{"compound": "WPO4", "space_group": "Amm2", "method": "DFT (PBEsol)", "E_f [eV per atom]": -1.83}
{"compound": "ordered Cd0.25Mg0.75Te", "space_group": "R3m", "method": "DFT (PBEsol)", "static relative permittivity": 8.7}
{"compound": "ZrNi3B", "space_group": "Pm-3m", "method": "DFT-LDA", "V/N [A^3/atom]": 11.5}
{"compound": "CsRbTe", "space_group": "F-43m", "method": "DFT (PBEsol)", "Voigt–Reuss–Hill shear modulus [GPa]": 4.71, "modulus of elasticity (Hill average) [GPa]": 12.49, "elastic tensor component C11 [GPa]": 19.35, "elastic tensor component C12 [GPa]": 8.28, "elastic tensor component C44 [GPa]": 4.23}
{"compound": "Na2Rh", "space_group": "Fm-3m", "method": "HSE06 hybrid DFT", "remark": "doubtful; without LO-TO splitting", "highest phonon wavenumber at q = 0 (without LO–TO splitting) [cm-1]": 119}
{"compound": "YAlO3", "space_group": "P21/m", "method": "DFT (PBEsol)", "calculated smallest valence-to-conduction band gap at the same k-point [eV]": 4.541}
{"compound": "A15 Ta3Au", "space_group": "Pm-3n", "system": "under uniaxial strain of -0.5% in the [001] direction", "method": "DFT (PBEsol)", "DOS within ~0.2 eV of E_F [states/eV per atom]": 1.466, "energy relative to the unstrained structure [meV per atom]": 0.459, "uniaxial stress (tension positive) [GPa]": -1.815}
{"compound": "monoclinic ZrO2", "space_group": "P21/c", "method": "HSE06 hybrid DFT", "calculated band gap E_g [eV]": 5.21, "experiment": "band gap 5.5 eV"}
{"compound": "PtNiAgAl3", "space_group": "P4mm", "method": "r2SCAN meta-GGA", "a [Å]": 2.950, "lattice parameter c [Å]": 9.727, "D_calc [g/cm^3]": 8.681, "average nearest-neighbour interatomic distance [Å]": 2.586, "average distance between Ag and its 14 nearest neighbours [Å]": 2.923}
{"compound": "ordered SbGaS2.5Se0.5", "space_group": "C2", "method": "DFT (PBEsol)", "bulk elastic modulus [GPa]": 33}
{"compound": "ordered AlP0.6As0.4", "space_group": "I-4m2", "method": "DFT-LDA", "m_h* (harmonic average over directions) [m₀]": 0.314}
{"compound": "HgInF5", "space_group": "Cmcm", "method": "HSE06 hybrid DFT", "D_calc [g/cm^3]": 6.585, "average nearest-neighbour interatomic distance [Å]": 2.144, "a [Å]": 7.331, "lattice parameter b [Å]": 8.352, "lattice parameter c [Å]": 6.761, "average distance between Hg and its 6 nearest neighbours [Å]": 2.342}